First-principles data

At the non-SCC DFTB+LJ (tight binding) level, a freestanding sheet of 3R-MoS<sub>2</sub> (4L) shows a calculated band gap of 1.9 eV. At the r2SCAN+D3(BJ)-ATM level, wurtzite-derived MgGeN<sub>2</sub> shows a calculated widest gap near the Fermi level of 3.301 eV and a calculated gap between filled and empty levels of 3.301 eV. In the lab, MgGeN2 (Pna21) shows a band gap of 4.28 eV (film, optical transmittance). At the PBE level, cubic ordered Mg<sub>0.75</sub>Cd<sub>0.25</sub>O (Pm-3m) (remark: doubtful: it includes the strain energy of another functional's geometry) shows an energy of mixing from MgO and CdO in the Fm-3m structure of 117.8 meV/atom. At the rev-vdW-DF2 level, vanadium incorporated on the Mo sublattice in hexagonal TiMoTe<sub>4</sub> (P-6m2) (substituted fraction x = 1/4) shows a substitution energy of 0.0 eV. According to PBEsol, rhombohedral Ga<sub>2</sub>ScInO<sub>6</sub> (R3) has a calculated widest gap near the Fermi level of 2.833 eV and a calculated gap between filled and empty levels of 2.833 eV. According to r2SCAN+rVV10, a sheet of SnPtSe4 (under -2% of biaxial strain in its plane) has an ionization energy of 5.6 eV. According to PBEsol, the (001) face of cotunnite-type ZrO<sub>2</sub> (film 9.7 angstroms in thickness) has a surface energy of 1.2 J/m2. As measured, ZrO2 (amorphous) has a mean surface energy of 0.7 J/m² (surface enthalpy, derived from experimental data). According to r2SCAN, spinel-type Fe<sub>2</sub>AlO<sub>4</sub> (remark: doubtful: it includes the strain energy of another functional's geometry) has a formation energy of -2.2 eV/atom. According to PBEsol, Sb substituting for Ge in hexagonal-diamond Ge (P63/mmc) (under +1.5% of biaxial strain in the (0001) plane, 2.78% Sb) has a calculated gap between filled and empty levels of 0.000 eV. According to SevenNet-0 (machine-learned potential), a neutral Cu interstitial in Ce2O3 (P-3m1) (30-atom cell, Ce-rich) has a formation energy of 3.8 eV. At the PBEsol level, SnSi3C2Ge2 (Pmm2) (under +3% of biaxial strain in the (001) plane (on the ordered crystal's own axes)) shows a lattice constant a of 3.222 Å, a lattice constant b of 8.071 Å and a lattice constant c of 5.274 Å. According to PBE, the (10-10) face of trigonal ZrTi<sub>2</sub>N<sub>3</sub> (P-3m1) (film 5.4 angstroms in thickness) has a calculated band gap of 0.0 eV. According to r2SCAN, Sr incorporated on the Ba sublattice in tetragonal BaMn<sub>2</sub>As<sub>2</sub> (I4/mmm) (substituted fraction x = 1/5) has a density of states within about 0.4 eV of the Fermi level of 0.079 states/eV per atom, a net spin moment of the cell of 0.000 μB and a largest spin moment on one atom of 3.791 μB. At the rev-vdW-DF2 level, Ge2NBr (Pmn21) shows a volume of 19 Å³/atom. At the PBEsol+U level, W-site Nb in wolframite-type manganese tungstate (1/4 substitution) shows a net spin moment of the cell of 19 μB and a largest spin moment on one atom of 4.459 μB. At the WC level, Cd incorporated on the Zn sublattice in tetragonal Th<sub>2</sub>Zn (I4/mcm) (25% Cd substitution) shows a density of states within about 0.4 eV of the Fermi level of 1.172 states/eV per atom. According to SevenNet-l3i5 (machine-learned potential), the (001) surface of C54 TiSi2 (Fddd) (6.4 Å film) has a surface energy of 1.6 J/m2. According to r2SCAN, monoclinic Mg<sub>2</sub>Cd<sub>2</sub>ZnHgO<sub>6</sub> (Cm) has a volume of 14 Å³/atom. At the PBE level, the (100) surface of GeSc2Te4 (I-4m2) (8.9 Å film) shows a surface energy of 0.2 J/m2. At the PBEsol level, a neutral N interstitial in PtPdGeSi (Pmn21) (32-atom cell) shows a largest shift of a host atom of 0.590 Å. At the PBE level, a neutral H interstitial in W2MoSi6 (Fmmm) (27-atom cell) shows a largest shift of a host atom of 0.153 Å. According to LDA, the (100) face of monoclinic Pd<sub>2</sub>Ni<sub>5</sub> (C2/m) (film 8.0 angstroms in thickness) (remark: doubtful: it includes the strain energy of another functional's geometry) has a surface energy of 3.0 J/m2. At the PET-MAD-S 1.6+D3(BJ) (machine-learned potential) level, hexagonal MoPBr (P6<sub>3</sub>mc) shows a volume of 19 Å³/atom. At the r2SCAN+D3(BJ) level, a neutral Al-on-Cu antisite (4-fold site) in monoclinic Cu<sub>3</sub>In<sub>2</sub>AlO<sub>6</sub> (C2/m) (36-atom simulation cell, with respect to the elemental phases) shows a formation energy of -0.6 eV.